r²SCAN run on vacancy-ordered double perovskite cesium hexabromostannate finished: atomic volume = 36.8 Å3/atom
r²SCAN run on SmNi4Si in Cmmm finished: atomic volume = 13.6 Å3/atom
r2SCAN+rVV10 run on MoSBr in F-43m, no. 216, neutral molybdenum vacancy (V_Mo), Mo-rich chemical potentials finished: E_form = 2.08 eV
HSE run on Ag2HgSiSe3S in Cm finished: calculated min. direct gap = 1.18 eV, calculated band-gap energy (incl. SOC) = 1.01 eV, ρ_calc = 5.90 g/cm3, decomposition energy (negative if stable) = 31 meV per atom
r²SCAN run on CaBa2SeO6 in Fm-3m, no. 225 finished: ρ_calc = 5.90 g/cm3, decomposition energy (negative if stable) = -64 meV per atom, cohesive energy (E_coh) = 4.94 eV atom⁻¹
r²SCAN run on NiAs-type VP in P63/mmc, no spin finished: atomic volume = 13.3 Å3/atom [expt.: VP (P63/mmc): volume 13.62 Å³/atom (diffraction)]
r2SCAN+rVV10 run on Zn3TeSe2 in P3m1, no. 156 finished: ρ_calc = 5.49 g/cm3, decomposition energy (negative if stable) = 27 meV per atom, cohesive energy (E_coh) = 2.86 eV atom⁻¹
evGW0 from r2SCAN run on beta-aluminum titanate in Cmcm, no. 63 finished: E_g^dir (evGW₀) = 6.55 eV
derived from HSE06, and from the study of self-trapping (r2SCAN, with the carrier's self-interaction removed), with any spin-orbit correction run on SnZrBa2O6 in Fm-3m, no. 225 finished: calculated band gap (including any spin-orbit correction) minus the self-trapped electron level depth = 4.05 eV
r2SCAN+rVV10 run on AlCdAgTe3 in C2221, no. 20, (130)-oriented surface finished: semilocal IP = 5.43 eV, electron affinity χ from a semilocal functional = 3.97 eV
r²SCAN run on Hf4SiN3 in P63/mmc, no. 194, interstitial oxygen (O_i) (remark: with the framework broken) finished: binding energy of a single interstitial O atom = 3.56 eV
r²SCAN run on Y2MgCu2 in P4/mbm, (201) surface finished: work function φ = 3.42 eV
a search for surface states (r2SCAN) run on CaIn2O4 (calcium indate) in Fd-3m, no. 227 finished: calculated in-gap extent of unoccupied surface states below the bulk CBM = 0.04 eV, calculated extent of occupied surface states into the band gap = 0.31 eV, calculated energy range of the band gap covered by surface states = 0.34 eV
RPBE run on inverse Heusler CoFe2Si, (110)-oriented surface finished: DFT-RPBE adsorption energy E_ad of molecularly adsorbed N2 = -0.37 eV
r²SCAN run on BeAg2SiSe4 in I-4, no. 82, (103)-oriented surface finished: surface energy = 0.45 J/m2
r²SCAN run on GaZn3Sr3 in C2/m, no. 12, (20-1)-oriented surface finished: surface energy = 0.43 J/m2
the study of a defect in DD-RSH-CAM (on r2SCAN's structures) run on SrBaO2 in R-3m, no. 166, interstitial selenium (Se_i) finished: DD-RSH-CAM donor ionization energy = 3.18 eV, DD-RSH-CAM acceptor transition level of the defect relative to the valence band maximum = 3.87 eV, DD-RSH-CAM depth of the defect's deepest level from the nearer band edge = 2.19 eV
r2SCAN+U run on FeSb2O4 in P42/mbc finished: atomic volume = 16.0 Å3/atom [expt.: volume 15.58 Å³/atom (diffraction)]
r²SCAN run on InNaS2 in R-3m, no. 166 finished: high-frequency dielectric constant ε_∞ (r2SCAN) = 5.36
a Pourbaix diagram (r2SCAN, with tabulated energies of ions and oxides) run on Sr2GeO4 (strontium orthogermanate) in Pna21, no. 33, pH: 7 finished: ΔG_pbx (pH 7, 1.23 V) = 0.31 eV atom⁻¹, fraction of non-O, non-H atoms dissolved or released as gas at pH 7 and 1.23 V = 100 %, Pilling–Bedworth ratio for the O-containing solids formed at pH 7 and 1.23 V = 0.0
r²SCAN run on Hf3SiC in Cmcm, no. 63, (001)-oriented surface finished: surface energy = 2.38 J/m2
r²SCAN run on Al2Pt3Nd in P6/mmm, no. 191, (30-31)-oriented surface finished: surface energy = 1.64 J/m2
r2SCAN+rVV10 run on CuHg8Cd3Te12 in P1, (011) surface finished: surface energy = 0.34 J/m2
r²SCAN run on TlNi6Y12 in Im-3, no. 204, (100)-oriented surface finished: surface energy = 1.22 J/m2